Computed values

formula & space group & case & method & volume [Å³/atom] & experimental value \\
\hline
As2SeS2 & R-3m & - & r2SCAN+D4 & 21.4 & - \\
trigonal Sr-In-Al compound Sr2In3Al & P3m1, trigonal & - & DFT-r2SCAN & 28.6 & - \\
cubic ZrMnF6 & Fm-3m, cubic & - & r2SCAN+U & 17.5 & - \\
rhombohedral Pt3Te8 (platinum telluride) & R-3, rhombohedral & - & r2SCAN+rVV10 & 25.1 & - \\
tetragonal Ca-Ir-In compound CaIrIn5 & P4/mmm, tetragonal & - & DFT-r2SCAN & 23.3 & - \\
tetragonal CaNiAs (calcium nickel arsenide) & I41md, tetragonal & - & DFT-r2SCAN & 19.0 & - \\
Be35WSe36 & P3m1 & - & DFT-r2SCAN & 17.5 & - \\
hexagonal Ta2SiC & P63/mmc, hexagonal & - & DFT-r2SCAN & 13.7 & - \\
Mg4Mn5Te3O18 & P-1 & - & r2SCAN+U & 11.7 & - \\
tetragonal Rh2MoO6 (rhodium molybdenum oxide) & P42/mnm, tetragonal & - & r2SCAN+rVV10 & 10.6 & volume 10.68 Å³/atom (diffraction) \\
hexagonal Mg-Ir compound Mg3Ir & P63/mmc, hexagonal & - & BEEF-vdW & 19.1 & volume 18.43 Å³/atom (diffraction) \\
CaMg8 & I4/mmm & - & DFT-r2SCAN & 24.4 & - \\
Ca5Pd2Bi & I4/mcm & - & DFT-r2SCAN & 28.6 & - \\
La3BiTe2 & Cmmm & - & DFT-r2SCAN & 35.1 & - \\
monoclinic TaIn31Sn16S16 (tantalum indium tin sulfide) & P2, monoclinic & no spin & r2SCAN+rVV10 & 30.4 & - \\
rhombohedral Sc3InS6 (scandium indium sulfide) & R3, rhombohedral & - & r2SCAN+rVV10 & 21.3 & - \\
cubic Au-Hg compound AuHg & Pm-3m, cubic & - & DFT-r2SCAN & 19.6 & - \\
monoclinic La-Ni-In compound LaNi2In2 & C2/m, monoclinic & - & r2SCAN+rVV10 & 20.2 & - \\
triclinic Ba17Cr12SnS36 (barium chromium tin sulfide) & P1, triclinic & - & DFT-HSE06 & 23.7 & - \\
tetragonal SrBeS2 (strontium beryllium sulfide) & I-42d, tetragonal & - & DFT-HSE06 & 20.2 & - \\
MgSiO3 & Pbca & - & DFT-r2SCAN & 10.4 & volume 10.42 Å³/atom (diffraction) \\
Hf3Se2 & I4/mmm & - & rev-vdW-DF2 & 21.0 & - \\
anti-bixbyite Mg3P2 & - & - & r2SCAN+rVV10 & 21.5 & volume 21.65 Å³/atom (diffraction) \\
hexagonal Zr-Be compound ZrBe2 & P6/mmm, hexagonal & - & r2SCAN+rVV10 & 13.6 & - \\